CaCuVO₄(OH) (P2₁2₁2₁) was studied in r2SCAN (remark: the magnetic order is undecided), where its maximum local moment m_max equals 0.69 μ_B, its saturation magnetisation μ_0M_s equals 0.12 T and its energetic preference for ferromagnetism over the lowest-lying alternative ordering equals 0.0 meV per magnetic atom.
MnCo₇ (P6̄m2) was studied in r2SCAN, where its maximum local moment m_max equals 3.32 μ_B, its saturation magnetisation μ_0M_s equals 2.07 T, its magnitude of the spin polarization at the Fermi level equals 68 % and its energetic preference for ferromagnetism over the lowest-lying alternative ordering equals 28 meV per magnetic atom.
Within r2SCAN, Ti₅Nb₃ (Pmm2) is found to have a maximum local moment m_max of 0.92 μ_B, a saturation magnetisation μ_0M_s of 0.00 T, a magnitude of the spin polarization at the Fermi level of 0.00 % and an energetic preference for ferromagnetism over the lowest-lying alternative ordering of -48 meV per magnetic atom.
Within r2SCAN, Ti7Sn4 (R-3m) is found to have a maximum local moment m_max of 0.72 μ_B, a saturation magnetisation μ_0M_s of 0.00 T and a magnitude of the spin polarization at the Fermi level of 0.00 %.
Within HSE06, Ca₇SnV₈O₁₆ (C2) is found to have a maximum local moment m_max of 2.22 μ_B, a saturation magnetisation μ_0M_s of 0.00 T and an energetic preference for ferromagnetism over the lowest-lying alternative ordering of -118 meV per magnetic atom.
Within r2SCAN, Ba3Lu2O7 (I4/mmm) (remark: the magnetic order is undecided) is found to have a maximum local moment m_max of 0.30 μ_B, a saturation magnetisation μ_0M_s of 0.12 T, a magnitude of the spin polarization at the Fermi level of 90 % and an energetic preference for ferromagnetism over the lowest-lying alternative ordering of 3 meV per magnetic atom.
Gd₄C₂I₅ (C2/m) was studied in r2SCAN+rVV10 (remark: the magnetic order is undecided), where its maximum local moment m_max equals 7.03 μ_B, its saturation magnetisation μ_0M_s equals 0.00 T, its magnitude of the spin polarization at the Fermi level equals 0.00 % and its energetic preference for ferromagnetism over the lowest-lying alternative ordering equals -18 meV per magnetic atom.
Within r2SCAN, Ta₈Fe (I4/mmm) (remark: the magnetic order is undecided) is found to have a maximum local moment m_max of 1.81 μ_B, a saturation magnetisation μ_0M_s of 0.00 T, a magnitude of the spin polarization at the Fermi level of 0.00 % and an energetic preference for ferromagnetism over the lowest-lying alternative ordering of -2 meV per magnetic atom.
Within r2SCAN, Cu₂PS₄ (I4̄2m) is found to have a maximum local moment m_max of 0.20 μ_B, a saturation magnetisation μ_0M_s of 0.07 T, a magnitude of the spin polarization at the Fermi level of 64 % and an energetic preference for ferromagnetism over the lowest-lying alternative ordering of 8 meV per magnetic atom.
Zn₇Rh(O₂)₈ (P1̄) was studied in r2SCAN (remark: the magnetic order is undecided), where its maximum local moment m_max equals 0.65 μ_B, its saturation magnetisation μ_0M_s equals 0.05 T and its energetic preference for ferromagnetism over the lowest-lying alternative ordering equals 0.0 meV per magnetic atom.
Within r2SCAN, MoPd16Si15 (Cm) (remark: the magnetic order is undecided) is found to have a maximum local moment m_max of 1.48 μ_B, a saturation magnetisation μ_0M_s of 0.00 T, a magnitude of the spin polarization at the Fermi level of 0.00 % and an energetic preference for ferromagnetism over the lowest-lying alternative ordering of -3 meV per magnetic atom.
Pd₁₂Au₃Sb (P4/mmm) was studied in r2SCAN (remark: the magnetic order is undecided), where its maximum local moment m_max equals 0.20 μ_B, its saturation magnetisation μ_0M_s equals 0.05 T, its magnitude of the spin polarization at the Fermi level equals 14 % and its energetic preference for ferromagnetism over the lowest-lying alternative ordering equals 0.0 meV per magnetic atom.
AlV₄Te₈ (C2/m) was studied in r2SCAN+rVV10 (remark: the magnetic order is undecided), where its maximum local moment m_max equals 1.95 μ_B, its saturation magnetisation μ_0M_s equals 0.25 T, its magnitude of the spin polarization at the Fermi level equals 71 % and its energetic preference for ferromagnetism over the lowest-lying alternative ordering equals 3 meV per magnetic atom.
Li₁₂PtPa₃Se₁₆ (C2) was studied in r2SCAN (remark: the magnetic order is undecided), where its maximum local moment m_max equals 0.24 μ_B, its saturation magnetisation μ_0M_s equals 0.02 T and its energetic preference for ferromagnetism over the lowest-lying alternative ordering equals -6 meV per magnetic atom.
When Cr2TeO6 (P42/mnm) is measured, the ordered moment is 2.45 μB (powder, for Cr, 4.2 K, neutron diffraction). Within HSE06, inverse trirutile Cr₂TeO₆ is found to have a maximum local moment m_max of 2.42 μ_B, a saturation magnetisation μ_0M_s of 0.00 T and an energetic preference for ferromagnetism over the lowest-lying alternative ordering of -24 meV per magnetic atom.
Li₂NiSn₃O₈ (P4₃32) was studied in r2SCAN (remark: the magnetic order is undecided), where its maximum local moment m_max equals 1.65 μ_B and its saturation magnetisation μ_0M_s equals 0.14 T.
CaNi4C (P6/mmm) was studied in r2SCAN, where its maximum local moment m_max equals 0.33 μ_B, its saturation magnetisation μ_0M_s equals 0.00 T, its magnitude of the spin polarization at the Fermi level equals 0.00 % and its energetic preference for ferromagnetism over the lowest-lying alternative ordering equals -4 meV per magnetic atom.
Within r2SCAN+U, Rb₁₆Fe₁₅PtF₄₈ (Fmmm) is found to have a maximum local moment m_max of 3.46 μ_B and a saturation magnetisation μ_0M_s of 0.02 T.
Within r2SCAN, Ti₈CoOs₃ (P4/mmm) (remark: the magnetic order is undecided) is found to have a maximum local moment m_max of 1.31 μ_B, a saturation magnetisation μ_0M_s of 0.00 T, a magnitude of the spin polarization at the Fermi level of 0.00 % and an energetic preference for ferromagnetism over the lowest-lying alternative ordering of 0.0 meV per magnetic atom.
Ti₁₅MnSi₁₆ (Cm) was studied in r2SCAN, where its maximum local moment m_max equals 3.26 μ_B, its saturation magnetisation μ_0M_s equals 0.08 T, its magnitude of the spin polarization at the Fermi level equals 21 % and its energetic preference for ferromagnetism over the lowest-lying alternative ordering equals 8 meV per magnetic atom.
Within r2SCAN, EuAl₁₂O₁₉ (P6₃mc) (remark: the magnetic order is undecided) is found to have a maximum local moment m_max of 6.84 μ_B, a saturation magnetisation μ_0M_s of 0.28 T and an energetic preference for ferromagnetism over the lowest-lying alternative ordering of 0.0 meV per magnetic atom.
Within r2SCAN+U, Cu₂CoO₄ (Fd3̄m) is found to have a maximum local moment m_max of 2.29 μ_B, a saturation magnetisation μ_0M_s of 0.16 T, a magnitude of the spin polarization at the Fermi level of 13 % and an energetic preference for ferromagnetism over the lowest-lying alternative ordering of -108 meV per magnetic atom.
brannerite-type manganese(II) metavanadate (C2/m) was studied in r2SCAN+U (remark: the magnetic order is undecided), where its maximum local moment m_max equals 4.10 μ_B, its saturation magnetisation μ_0M_s equals 0.57 T and its energetic preference for ferromagnetism over the lowest-lying alternative ordering equals 0.0 meV per magnetic atom.
Sn₂₄Ge₇VTe₃₂ (R3m) was studied in r2SCAN+rVV10 (remark: the magnetic order is undecided), where its maximum local moment m_max equals 2.67 μ_B, its saturation magnetisation μ_0M_s equals 0.02 T and its energetic preference for ferromagnetism over the lowest-lying alternative ordering equals 1 meV per magnetic atom.